Simulation summary

Within LDA, Lu₃TlC (#221) is found to have a volume of 20.2 Å³ per atom. Within LDA, AlIn5P6 (P-31m) is found to have a volume of 19.5 Å³ per atom. Within PBEsol, Hf3ZrMo6Cr2 (R3m) is found to have a volume of 16.8 Å³ per atom. NaBa₄CuC₂O₁₀ (#121) (at 6 GPa) was studied in PET-OMAD-S (machine-learned potential), where its volume equals 13.4 Å³ per atom. Within rVV10, AlBN₂ (#115) (-3% uniaxial strain along [100]) is found to have a volume of 8.1 Å³ per atom. Within LDA, YIr₄In (#216) is found to have a volume of 16.9 Å³ per atom. Sc2In2AlN5 (R3m) was studied in r2SCAN, where its volume equals 11.3 Å³ per atom. Within HSE06, Ni3Zn (Pm-3m) is found to have a volume of 11.3 Å³ per atom. Bi₂Sc₂AlN₅ (#160) was studied in PBEsol, where its volume equals 12.6 Å³ per atom. KAuSe₂ (#127) was studied in optB88-vdW, where its volume equals 27.4 Å³ per atom. In experiments on it, the volume is 27.16 Å³/atom (diffraction). Within PBEsol, KNbS₂ (#187) is found to have a volume of 19.5 Å³ per atom. In the lab, KNbS2 (P63/mmc) shows a volume of 19.65 Å³/atom (diffraction). Sn₂Si₂CGe₃ (#38) (-1.5% uniaxial strain along [001]) was studied in HSE06, where its volume equals 21.3 Å³ per atom.